{"formula": "lead zirconate", "sg": "Amm2, no. 38", "case": "ε_biax = -1.6% in the (010) plane", "xc": "PET-OMat-S (machine-learned potential)", "strain energy per atom [meV/atom]": 4.939, "average in-plane stress (tensile positive) [GPa]": -3.428}
{"formula": "titanium carbide", "sg": "P6₃/mmc, no. 194", "xc": "revPBE", "remark": "doubtful: it includes the strain energy of another functional's geometry", "E_form [eV atom⁻¹]": -0.6, "lab value": "TiC (NaCl type, Fm-3m): formation enthalpy = -184.6 kJ/mol (293 K)"}
{"formula": "MgTe₄Zn₃", "sg": "Pmm2, no. 25", "xc": "HSE06@PBE", "theoretical bandgap [eV]": 2.1, "lab value": "MgTe4Zn3 (alloy, F-43m): band gap = 2.4 eV (UV-vis-NIR transmittance)"}
{"formula": "CaGa₃Ge₃H₃Sr₂", "sg": "R3, no. 146", "xc": "HSE03", "theoretical bandgap [eV]": 0.8}